* Sr2Zn3Ga4Ge in P-4m2: hybrid DFT (HSE06) density of electronic states g(E) within roughly 0.4 eV on either side of the Fermi level 0.283 states/eV per atom
* BaSrBi in P4/nmm: PET-OMat-S (machine-learned potential) Voigt–Reuss–Hill shear modulus 12.47 GPa, E_VRH 31.32 GPa, elastic constant C11 35.01 GPa, elastic constant C12 12.06 GPa, elastic constant C13 14.02 GPa, elastic constant C33 43.14 GPa
* Hf4TaSe10 in P-3m1, Bi-for-Hf substitution (Bi_Hf) (site 1 of 2), 25% Bi-doped: rVV10 density of electronic states g(E) within roughly 0.4 eV on either side of the Fermi level 0.346 states/eV per atom
* SrSiAs2, (110)-oriented film, ≈10-Å-thick layer with the outermost As substituted by Bi, indices in the ordered crystal's lattice basis: DFT (PBEsol) average nearest-neighbor distance ⟨dNN⟩ 2.550 angstrom, vertical height h between the lowest and highest atoms 9.620 angstrom, nearest-neighbor distance between a substituted site and the rest of the film 2.519 angstrom
* Cu3Au-type Pt3Sn: hybrid DFT (HSE06) calculated band gap 0.00 eV
* RuGeSi in P4/nmm, (001) surface, 16.1 Å film: hybrid DFT (HSE06) density of electronic states g(E) within roughly 0.2 eV on either side of the Fermi level 0.313 states/eV per atom
* Hf2ZrTiSe8 in P2/m, vanadium-for-Hf substitution, 1/6 substitution: r²SCAN+D3(BJ) lattice parameter a 8.828 angstrom, b-axis length 3.689 angstrom, lattice constant c 8.860 angstrom, average of the 6 shortest interatomic distances from the doping site 2.569 angstrom, per-atom volume change ΔV/V0 -1.982 %
* Co3PtPd2 in C2/m, (100) surface plane, 21.9 Å thick layer: HSE12s net spin moment 1.31 μB per atom
* Ni2In-type MnCoGe, Ir-for-Co substitution (Ir_Co), 1/12 substitution: r²SCAN+rVV10 substitutional energy -0.20 eV
* Ta2Si in I4/mcm, Nb-for-Si substitution (Nb_Si), 1/8 substitution: DFT (PBEsol) substitutional energy 3.98 eV
* Ba2ScHfO6 in Fm-3m, neutral Sc interstitial, 30-atom cell, from the pure elements: r²SCAN-L (remark: doubtful: it includes the strain energy of another functional's geometry) E_f -5.38 eV
* rock-salt CeSb, (001) surface plane, 9.4 Å thick layer: DFT (PBEsol) net spin moment 0.43 μB per atom
* Mo2VSe2Te4 in P3m1, Bi substituting for Se (site 1 of 2), 1 in 8: rVV10 (remark: doubtful: the moment doesn't fit the electron count, so bands are partly filled on this k-mesh) net spin magnetic moment per cell 4.125 μ_B, largest atomic spin magnetic moment 1.208 μ_B
* MgTa2O6 in P42/mnm, Te-for-Ta substitution (Te_Ta), 1/8 substitution: hybrid DFT (HSE06) (remark: doubtful: the run may have ended in a false, metastable or unconverged electronic or spin state) calculated largest gap near EF 2.265 eV, calculated HOMO-LUMO gap 0.000 eV, net spin magnetic moment per cell 0.000 μ_B, largest atomic spin magnetic moment 0.000 μ_B; vs expt.: MgTa2O6 (P42/mnm): optical gap = 4.28 eV (at an unstated temperature, from the absorption edge in transmission, on a single crystal)
* Cr3Si-type Ti3Pt, Zn-for-Ti substitution (Zn_Ti), 1/24 substitution: r²SCAN+SOC density of electronic states g(E) within roughly 0.4 eV on either side of the Fermi level 1.089 states/eV per atom
* YB4 in P4/mbm: MVS density of electronic states g(E) within roughly 0.4 eV on either side of the Fermi level 0.109 states/eV per atom